We ran PBE+D3(BJ) on ZrS3 [No. 11] and found that its ρ is 3.844 g/cc, its mean distance to the closest neighbouring atom is 2.338 angstrom, its lattice parameter a is 5.084 angstrom, its length of lattice vector b is 3.609 angstrom, its unit-cell edge length c is 8.891 angstrom and its cell angle beta (conventional cell) is 97.02 °. Experimentally, ZrS3 (P21/m) has a density of 3.66 g/cm³ (monoclinic, 298 K) and a = 5.12, b = 3.62, c = 8.98 Å (powder X-ray diffraction, on the paper's own axes). We ran GGA-PBEsol on HfSi [No. 65] and found that its ρ is 10.12 g/cc, its mean distance to the closest neighbouring atom is 2.716 angstrom, its lattice parameter a is 3.861 angstrom, its unit-cell edge length c is 3.821 angstrom and its ⟨dNN⟩ (Hf site, 12-fold coordination) is 2.902 angstrom. In the lab, HfSi (FeB type, Pnma) shows a density of 10.27 g/cm³. When Sn8ZnFe [No. 21] is calculated with GGA-PBE, the ρ is 7.262 g/cc, the mean distance to the closest neighbouring atom is 2.724 angstrom, the lattice parameter a is 6.525 angstrom, the length of lattice vector b is 11.58 angstrom, the unit-cell edge length c is 6.480 angstrom and the ⟨dNN⟩ (Fe site, 8-fold coordination) is 2.708 angstrom. When ScB3O6 [C2] is calculated with GGA-PBE, the ρ is 2.417 g/cc, the mean distance to the closest neighbouring atom is 1.445 angstrom, the lattice parameter a is 6.101 angstrom, the length of lattice vector b is 5.984 angstrom, the cell angle beta (conventional cell) is 92.80 ° and the ⟨dNN⟩ (Sc site, 6-fold coordination) is 2.179 angstrom. We ran GGA-PBEsol on NiB [No. 221] and found that its ρ is 7.458 g/cc, its mean distance to the closest neighbouring atom is 2.158 angstrom, its lattice parameter a is 2.492 angstrom and its ⟨dNN⟩ (B site, 8-fold coordination) is 2.158 angstrom. In the lab, NiB (CrB type, Cmcm) shows a density of 7.13 g/cm³. When Mg4GeBr4 [No. 215] is calculated with GGA-PBEsol, the ρ is 3.112 g/cc, the mean distance to the closest neighbouring atom is 2.733 angstrom, the lattice parameter a is 6.392 angstrom and the ⟨dNN⟩ (Mg site, 5-fold coordination) is 2.790 angstrom. We ran r²SCAN on Mo2CSi [R-3m] and found that its ρ is 7.458 g/cc, its mean distance to the closest neighbouring atom is 2.259 angstrom, its lattice parameter a is 3.029 angstrom, its unit-cell edge length c is 19.51 angstrom and its ⟨dNN⟩ (Mo site, 3-fold coordination) is 2.107 angstrom. We ran GGA-PBEsol on Ga4InN3Sb2 [No. 8] and found that its ρ is 6.162 g/cc, its mean distance to the closest neighbouring atom is 2.110 angstrom, its lattice parameter a is 11.01 angstrom, its length of lattice vector b is 3.247 angstrom, its unit-cell edge length c is 11.07 angstrom and its cell angle beta (conventional cell) is 112.3 °. We ran GGA-PBE on rock-salt ScN [Fm-3m] (-1% biaxial strain in the (001) plane) and found that its ρ is 4.309 g/cc, its mean distance to the closest neighbouring atom is 2.236 angstrom, its shortest N nearest-neighbour distance is 2.236 angstrom, its longest N bond length in the first coordination shell is 2.272 angstrom and its strain perpendicular to the (001) plane is 0.558 %. As measured, unstrained ScN (cubic, Fm-3m) has a density of 4.21 g/cm³ (theoretical density). When MnCuKN2 [No. 115] is calculated with GGA-PBEsol, the ρ is 4.091 g/cc, the mean distance to the closest neighbouring atom is 2.130 angstrom, the lattice parameter a is 3.534 angstrom, the unit-cell edge length c is 6.031 angstrom and the ⟨dNN⟩ (Mn site, 4-fold coordination) is 1.966 angstrom. When SrAl2NbO6 [P4/mmm] is calculated with GGA-PBE, the ρ is 5.414 g/cc, the mean distance to the closest neighbouring atom is 1.982 angstrom, the lattice parameter a is 3.712 angstrom, the unit-cell edge length c is 7.355 angstrom and the ⟨dNN⟩ (Nb site, 12-fold coordination) is 2.502 angstrom. We ran GGA-PBEsol on PbSnO3 [No. 221] and found that its ρ is 8.255 g/cc, its mean distance to the closest neighbouring atom is 2.285 angstrom, its lattice parameter a is 4.221 angstrom and its ⟨dNN⟩ (Sn site, 12-fold coordination) is 2.985 angstrom. When PbSnO3 (phase not stated) is measured, the density is 8.1 g/cm³. When ZrIr [No. 221] is calculated with GGA-PBE, the ρ is 13.06 g/cc, the mean distance to the closest neighbouring atom is 2.861 angstrom, the lattice parameter a is 3.303 angstrom and the ⟨dNN⟩ (Ir site, 8-fold coordination) is 2.861 angstrom. When ZrIr (Pm-3m) is measured, a = 3.318 Å (B2). When calcite-type VBO3 is calculated with GGA-PBEsol, the ρ is 4.120 g/cc, the mean distance to the closest neighbouring atom is 1.510 angstrom, the lattice parameter a is 4.609 angstrom, the unit-cell edge length c is 14.43 angstrom and the ⟨dNN⟩ (V site, 6-fold coordination) is 2.016 angstrom. In the lab, VBO3 (R-3c) shows a = 4.573, c = 14.32 Å (diffraction). When ReW3S8 [No. 187] is calculated with PBE+D3(BJ), the ρ is 7.965 g/cc, the mean distance to the closest neighbouring atom is 2.405 angstrom, the lattice parameter a is 3.151 angstrom, the unit-cell edge length c is 24.11 angstrom and the ⟨dNN⟩ (W site, 6-fold coordination) is 2.408 angstrom. When Se [No. 221] is calculated with PBE+D3(BJ), the ρ is 6.050 g/cc, the mean distance to the closest neighbouring atom is 2.788 angstrom, the lattice parameter a is 2.788 angstrom and the d_min(Se–any atom) is 2.788 angstrom. Experiment gives Se (grey, P3121) a density of 4810 kg/m³.